Computed values

At the PBE+U level, CoZrTa₂O₈ in P2, #3 shows a ΔH_f of -3.16 eV/atom.
According to AM05, TaNbO₅ in Pmc2₁, #26 (under uniaxial strain of +1.5% in the [010] direction) (remark: doubtful) has a directional harmonic mean hole mass ⟨1/m_h*⟩⁻¹ of 5.138 mₑ.
According to DFT (PBE), GaAlNBi in Pmm2, #25 has a V/N of 20.1 Å³ per atom.
At the DFT (PBEsol) level, 27R-SiC in R3m (+1.6% uniaxial strain along [11-20]) shows an effective mass of electrons of 0.39 mₑ. Experiment gives unstrained SiC (phase not stated) an electron mass of 0.6 m_e (mean value).
At the revPBE level, VCr₅Co₄ in P4/mmm, #123 (remark: doubtful: it includes the strain energy of another functional's geometry) shows a ΔH_f of 0.17 eV/atom.
At the DFT (PBEsol) level, ScAlO3 in Imma shows a calculated energy gap of 3.52 eV.
According to DFT (PBEsol), In₆AlP₄As₃ in R3m, #160 has a unit-cell parameter a of 4.177 Å, a lattice parameter c of 71.74 Å, a calculated density of 4.892 g/cm^3, a mean nearest-neighbor separation of 2.530 Å, a minimum distance from Al to its nearest neighbors of 2.361 Å and a maximum first-shell Al–neighbour separation r_max of 2.496 Å.
According to rVV10, PbSeO3 in P21/m has a lowest ω_opt(Γ) (< 0 if imaginary) of 50.07 cm-1.
At the DFT (PBE) level, wurtzite BP shows a calculated lowest direct bandgap of 2.782 eV. Measurements on BP (F-43m) find a smallest direct gap of 4.25 eV (film, photo- and electroreflectance).
According to DFT (PBEsol), 2H-Si₀.₅Ge₀.₅ (remark: doubtful: it includes the strain energy of another functional's geometry) has a total-energy difference E − E_P3m1 of 11.84 meV per atom.
At the DFT (PBE) level, In₂AlAs₃ in I4̄m2, #119 (-2.4% biaxial strain parallel to (110)) shows a lowest ω_opt(Γ) (< 0 if imaginary) of 48.16 cm-1.
According to LAK, BaIn₂SbP in P6₃mc, #186 (remark: doubtful: it includes the strain energy of another functional's geometry) has a ΔH_f of -0.67 eV/atom.
At the AM05 level, Bi-I (under uniaxial strain of -1.5% in the [11̄00] direction) shows a V/N of 34.7 Å³ per atom. In experiments on unstrained Bi (R-3m), the volume is 35.38 Å³/atom (diffraction).
According to DFT (PBE), Al2PAs in Cm (remark: doubtful) has an effective mass of electrons of 0.33 mₑ.
According to DFT (PBE), BaSi in Cmcm, #63 (-3% biaxial strain parallel to (001)) has a V/N of 30.4 Å³ per atom. Experiment gives unstrained BaSi (Cmcm) a volume of 30.97 Å³/atom (diffraction).
At the DFT (PBE) level, Ga₆PAs₂Sb₃ in Pm, #6 (under uniaxial strain of -1.5% in the [001] direction) shows a maximum first-shell As–neighbour separation r_max of 2.536 Å and an average lateral strain of 0.334 %.
At the PBE+U level, Mn₄Al₆WO₁₆ in I4̄, #82 shows a unit-cell parameter a of 9.114 Å and a lattice parameter c of 9.321 Å.
At the SevenNet-l3i5 (machine-learned potential) level, AlYO₃ in P3m1, #156 shows a V/N of 12.6 Å³ per atom. As measured, AlYO3 (P63/mmc) has a volume of 12.34 Å³/atom (diffraction).
At the r²SCAN+D4 level, ordered Mg₀.₅Hg₀.₅Cl₂ in P4̄m2, #115 (pressure: 1 GPa) shows a V/N of 23.9 Å³ per atom.
At the SevenNet-l3i5 (machine-learned potential) level, RbLaHf2O6 in P4/mmm shows a ΔH_f of -3.27 eV/atom.
At the revPBE level, TiVO₄ in I4₁md, #109 shows a near-Fermi-level density of states (DOS, window half-width ≈ 0.4 eV) of 0.298 states/eV per atom, a DOS spin polarization near E_F of 94.23 % and a maximum site-projected spin moment of 0.970 Bohr magnetons.
At the AM05 level, a two-dimensional (2D) nanosheet of In₂Sb₂S₃Te₂Se (remark: doubtful) shows an electron affinity χ of 3.90 eV.
At the DFT (PBE) level, Fe₂Co₂N in P4/mmm, #123 (-3.6% biaxial strain parallel to (001)) (remark: doubtful) shows an energy relative to the unstrained structure of 38.13 meV per atom.
According to r2SCAN meta-GGA, PtSn₄ in Ccce, #68 (under uniaxial strain of -1.5% in the [001] direction) (remark: doubtful: the k-mesh, or the interpolation on it, may be too coarse) has an energy relative to the unstrained structure of 1.648 meV per atom and a uniaxial stress (+ tensile, − compressive) of -1.435 GPa.
At the LAK level, Al₂InGaO₆ in R3, #146 shows an effective mass of electrons of 0.32 mₑ.
At the r2SCAN meta-GGA level, TiMo in Cmmm (-2.4% uniaxial strain along [010]) shows a calculated energy gap of 0.00 eV.
According to PBEsol+D3, ordered CdS₀.₂₅Te₀.₇₅ in Pmm2, #25 has a bulk modulus B_0 of 50 GPa.
According to DFT (PBE), ordered In₁.₅Al₀.₅O₃ in R3, #146 (+4.5% shear, axes [112̄0] and [0001]) has a calculated lowest direct bandgap of 1.645 eV.
At the WC level, SnSi2O6 in C222 shows a calculated lowest direct bandgap of 3.173 eV.
At the r²SCAN+rVV10 level, MoW2O9 in Cmmm (-1.5% uniaxial strain along [001]) shows a V/N of 14.7 Å³ per atom.
According to PET-OMat-S (machine-learned potential), Sn5STe4 in I4/mmm has a polycrystalline shear modulus in the Voigt-Reuss-Hill approximation of 21.44 GPa, a modulus of elasticity (Hill average) of 53.74 GPa, an elastic stiffness constant C11 of 62.51 GPa, an elastic stiffness constant C12 of 43.23 GPa, an elastic stiffness constant C13 of 4.05 GPa and an elastic stiffness constant C33 of 98.99 GPa.
At the DFT (PBEsol) level, HfTi₂VO₈ in Cm, #8 (+3% biaxial strain parallel to (001)) shows a total magnetic moment per atom of 0.08 μB/atom.